DFT results

[PBE0] monoclinic Ga2S3 (space group Cc), Au substituting for Ga (site 1 of 2), 1 in 24: computed largest spacing between adjacent energy levels near the Fermi level = 2.285 eV [observed: undoped Ga2S3 (monoclinic, Cc): band gap 3.05 eV (single crystal, 300 K, thermoreflectance)]
[PBEsol] CaPd4Au8 (space group C2/m), neutral Ca-on-Pd antisite, 26-atom cell, from the pure elements: E_f = -0.70 eV
[r²SCAN] monoclinic Al3Ga2In2N7 (space group Cm), germanium dopant on an aluminum site (GeAl) (site 3 of 3), site fraction 1/6: energy of substitution = 4.09 eV
[PBEsol] ZrW2O8 (space group Pmn21), Cl substituting for O (site 4 of 6), 1 in 32: energy of substitution = 1.97 eV
[PBEsol+DMFT] tetragonal Co3Rh (space group P4/mmm), (110)-oriented surface, 3.6 Å thick: largest local d moment surviving at long times in the paramagnet = 1.328 μ_B, max. d-shell μ_inst = 1.798 μ_B, quasiparticle mass enhancement = 3.963
[PET-OMAD-S (machine-learned potential)] hexagonal ZnPtSc (space group P-62m): formation enthalpy = -0.91 eV per atom
[MS0] tetragonal BiGaIn6 (space group P4/mmm), neutral gallium interstitial (Ga(i)), 32-site supercell: density of electronic states g(E) within roughly 0.4 eV on either side of the Fermi level = 0.434 states/eV per atom
[OFR2] monoclinic ordered Mg1.75Cd0.25GeO4 (space group P2/m), distant dopant pair: computed largest spacing between adjacent energy levels near the Fermi level = 2.375 eV, computed highest occupied to lowest unoccupied eigenvalue gap = 2.375 eV
[r²SCAN] tetragonal silver tantalate, (101)-oriented surface, 9.6 Å thick: computed E_gap = 2.52 eV
[r²SCAN] triclinic ordered La3SnTe1.5S0.5 (space group P-1), neutral interstitial hydrogen (H(i)), 36-site supercell: density of electronic states g(E) within roughly 0.4 eV on either side of the Fermi level = 0.370 states/eV per atom
[PET-OMAD-S (machine-learned potential)] monoclinic Al8MoTaTi2 (space group Pm): V/N = 15.4 Å^3/atom
[r²SCAN] orthorhombic RuW5Ta6 (space group Immm), neutral interstitial hydrogen (H(i)), 24-site supercell: displacement d_max of the most displaced host atom = 0.059 Å
[r²SCAN+D3(BJ)] monoclinic Zn4YMg8 (space group C2/m), neutral yttrium vacancy defect (VY), 52-site supercell: density of electronic states g(E) within roughly 0.4 eV on either side of the Fermi level = 0.333 states/eV per atom
[HSE06] orthorhombic AlGa2Mn3 (space group Cmmm), (100)-oriented surface, 7.6 Å thick: largest local magnetic moment (spin contribution) = 4.199 μ_B
[r²SCAN+rVV10] monoclinic Cu4Ni3 (space group C2/m), (100)-oriented surface, 10.8 Å thick: electron work function = 4.46 eV
[AM05] triclinic Zn10Ni2Sc (space group P-1), neutral zinc vacancy defect (VZn) (site 5 of 6), 26-site supercell: density of electronic states g(E) within roughly 0.4 eV on either side of the Fermi level = 0.447 states/eV per atom